## lithium bismuthate (space group R-3c), using the LiNbO3 cell parameters
HSE03 results
theoretical smallest valence-to-conduction band gap at the same k-point: 2.307 eV
experimental value: unstrained LiBiO3 (Pccn): optical gap 1.63 eV (diffuse reflectance)

## AsSbSeTe2 (space group R3m)
HSE06@PBE results
remark: doubtful: the step to a band edge, which was taken from another method's bands, may not hold here
theoretical smallest valence-to-conduction band gap at the same k-point: 0.255 eV

## Hf3S5Se (space group P3m1)
r2SCAN+D3(BJ)-ATM+SOC results
theoretical smallest valence-to-conduction band gap at the same k-point: 1.500 eV
experimental value: Hf3S5Se (alloy, P-3m1): band gap 1.73 eV (300 K, optical absorption edge)

## La2Zr2O7 (space group Fd-3m), +3% uniaxial strain along [001]
r2SCAN results
theoretical smallest valence-to-conduction band gap at the same k-point: 4.437 eV